Computed values

tetragonal intermetallic Ti2VCu [P4_2/mmc, no. 131] was studied in PBEsol, where its formation energy equals -0.04 eV per atom.
Within PBEsol, trigonal ordered Cd0.5Zn0.5S [P3m1, no. 156] ((0001)-plane biaxial strain: -1%) (remark: doubtful) is found to have a mean electronic relative permittivity of 6.244 and a long-wavelength refractive index (mean over directions) of 2.499.
Within vdW-DF2, monoclinic platinum copper telluride (PtCuTe4) [P2/m, no. 10] is found to have a volume of 29.4 Å³ per atom.
Within r2SCAN+SOC, orthorhombic intermetallic TaRh2 [Cmmm, no. 65] is found to have a density of states within about 0.2 eV of the Fermi level of 0.445 states/eV per atom.
Within r2SCAN+rVV10, orthorhombic Cd2PbZnSTe3 [Amm2, no. 38] is found to have a computed band gap of 0.44 eV.
Within WC, La5YO9 [P31m] (remark: doubtful: it includes the strain energy of another functional's geometry) is found to have a formation energy of -3.67 eV per atom.
hexagonal Li10N3Br [P-6m2, no. 187] ((0001)-plane biaxial strain: +1%) was studied in PBEsol, where its computed smallest direct gap equals 1.771 eV.
Within HSE06, tetragonal Sc2AsO2 [I4/mmm, no. 139] is found to have a computed band gap of 0.00 eV.
Within r2SCAN+SOC, SrNiAuCd [R3m] (+1.5% biaxial strain in the (11-20) plane) is found to have a density of states within about 0.2 eV of the Fermi level of 0.449 states/eV per atom and a mean Fermi velocity of 5.319 10⁵ m/s.
Within LDA, cubic intermetallic Mo3Pd [Pm-3n, no. 223] (in the unit cell of Nb3Pd) is found to have a density of states within about 0.2 eV of the Fermi level of 1.218 states/eV per atom.
monoclinic NaSr2AcTe2Se2 [P2/m, no. 10] was studied in PBEsol, where its bulk modulus equals 39 GPa.
Within PBEsol, trigonal intermetallic Sc3Zn2Ga [P-3m1, no. 164] is found to have a resistivity times mean free path, ρλ (in the basal plane) of 12.94 10⁻¹⁶ Ω m², a resistivity times mean free path, ρλ (along c) of 13.76 10⁻¹⁶ Ω m², a Poisson's ratio (Hill average) of 0.260, a longitudinal speed of sound in a polycrystal of 5.410 km/s, a transverse speed of sound in a polycrystal of 3.083 km/s and an elastic Debye temperature of 389.1 K.
Within HSE06, tetragonal ordered Hf0.5Zr1.5Au [P4mm, no. 99] is found to have a volume of 21.0 Å³ per atom.
Within PET-OMat-S (machine-learned potential), Li4CuBr5 [R3m] is found to have a formation energy of -1.41 eV per atom.
Within rev-vdW-DF2, monoclinic PoTeCl2 [C2/m, no. 12] (remark: doubtful: it includes the strain energy of another functional's geometry) is found to have a formation energy of -0.49 eV per atom.
trigonal Pt3SSe2Te3 [P3m1, no. 156] (+3% [1-100] uniaxial strain, lateral dimensions fixed) was studied in r2SCAN+rVV10, where its computed band gap equals 0.00 eV.
tetragonal barium calcium hafnium oxide (Ba4Ca2HfO8) [I4/mmm, no. 139] was studied in PBEsol, where its volume equals 18.6 Å³ per atom.
Within r2SCAN, tetragonal SnPb2CGe2 [I-4m2, no. 119] is found to have a volume of 26.3 Å³ per atom.
Within PET-OMat-S (machine-learned potential), Ni6AlSi [P4/mmm] is found to have a lowest optical phonon at the zone centre (negative if imaginary) of 141.7 cm⁻¹.
Within PBEsol, TaCr2Mn [F-43m] (+1.2% biaxial strain in the (111) plane) is found to have a volume of 12.7 Å³ per atom.
Within MS1, tetragonal silver mercury gallium oxide (AgHg2GaO4) [I-42m, no. 121] is found to have a volume of 15.9 Å³ per atom.
BeZn2OTe2 [P63mc] was studied in PBE0, where its computed smallest direct gap equals 1.083 eV.
Within SevenNet-0 (machine-learned potential), Ca3As2P [P-62m] (-0.75% uniaxial strain along [0001]) is found to have a volume of 26.0 Å³ per atom.
Within revTPSS, InGaPSb [Pm] is found to have a volume of 27.1 Å³ per atom.
tetragonal Cs2SnCl5I [I4mm, no. 107] was studied in HSE06, where its computed smallest direct gap equals 2.936 eV, its hole mass (harmonic mean over directions) equals 1.268 m_e, its shear modulus (Hill average) equals 4.61 GPa, its Young's modulus (Hill average) equals 11.69 GPa, its elastic constant C11 equals 15.67 GPa and its elastic constant C12 equals 4.71 GPa.
Al2NP [R3m] (-3% biaxial strain in the (0001) plane) was studied in r2SCAN, where its lattice constant a equals 3.354 Å, its lattice constant c equals 17.60 Å, its density equals 2.875 g/cm³, its mean distance to the nearest neighbour equals 2.006 Å, its shortest distance from P to its first shell of neighbours equals 2.224 Å and its longest distance from P to its first shell of neighbours equals 2.334 Å.
Within HSE06, orthorhombic intermetallic TiCu [Pmma, no. 51] (remark: doubtful: it relaxed to a cell whose proportions differ from the given one's by over 8%) is found to have a density of states within about 0.2 eV of the Fermi level of 0.564 states/eV per atom, a spin polarisation near the Fermi level of -18.85 % and a largest spin moment on one atom of 0.921 μB.
Within rigid-ion Morse (force field), trigonal magnesium zinc oxide (MgZn5O6) [P-3m1, no. 164] (+0.5% uniaxial strain parallel to [0001]) is found to have an energy relative to the unstrained cell of 0.212 meV/atom and a uniaxial stress, positive in tension of 1.493 GPa.
Within PET-OMat-S (machine-learned potential), rhombohedral lithium silver iodide (Li4AgI5) [R3m, no. 160] (remark: without LO-TO splitting) is found to have a highest zone-center phonon of 304 cm⁻¹.
Sr2RhAl [R3m] was studied in rev-vdW-DF2, where its formation energy equals -0.43 eV per atom.
Within HSE06, rhombohedral strontium gallium phosphide (SrGa2P2) [R-3m, no. 166] (remark: without LO-TO splitting) is found to have a highest zone-center phonon of 320 cm⁻¹.
Within HSE06, monoclinic BaAl2O4 (barium monoaluminate) [C2, no. 5] (-2.4% uniaxial strain parallel to [001]) is found to have a computed smallest direct gap of 6.065 eV. Experimentally, BaAl2O4 (P63) has an optical gap of 6.5 eV (roughly, at 10 K, by ultraviolet excitation spectroscopy, on a powder).